Compound & Symmetry & Method & Remark & Calculated band gap [eV] & measured \\
\hline
SmNi4Sn & Cmmm & r2SCAN meta-GGA & 4f levels left out & 0.00 & - \\
Mo5V2S13 & R3, No. 146 & DFT-LDA & - & 0.00 & - \\
Y2PoO2 & I4/mmm, No. 139 & HSE06 hybrid DFT & - & 1.21 & - \\
LuLiS2 & R-3m, No. 166 & HSE06 hybrid DFT & - & 3.00 & - \\
orthorhombic ZrSrO3 & Pnma, No. 62 & r2SCAN meta-GGA & - & 4.28 & - \\
WLiCsO4 & C222_1, No. 20 & DD-r2SCANH with spin-orbit coupling & - & 8.46 & - \\
BaSrGe2 & Pmmn & DFT (PBE) & - & 0.00 & - \\
CuYC & P4_2/mmc, No. 131 & r2SCAN meta-GGA & - & 0.00 & - \\
RbMgScF6 & F-43m & HSE06 hybrid DFT & - & 9.23 & - \\
CaNaSb & F-43m, No. 216 & HSE06 hybrid DFT & - & 2.20 & - \\
AlLiO2 & P-3m1, No. 164 & GW (G0W0@r2SCAN) & - & 9.88 & - \\
YCsPo2 & R-3m, No. 166 & HSE06 hybrid DFT & - & 1.67 & - \\
Ti2Al3LiO9 & P3, No. 143 & HSE06 hybrid DFT & - & 4.98 & - \\
monoclinic SiAs & - & HSE06+D3 & - & 1.17 & band gap = 1.45 eV (powder, diffuse reflectance) \\
PmIr3Si2 & Imma & r2SCAN meta-GGA & 4f levels left out & 0.00 & - \\
BeNiF6 & P21/c & r2SCAN+rVV10 & - & 1.42 & - \\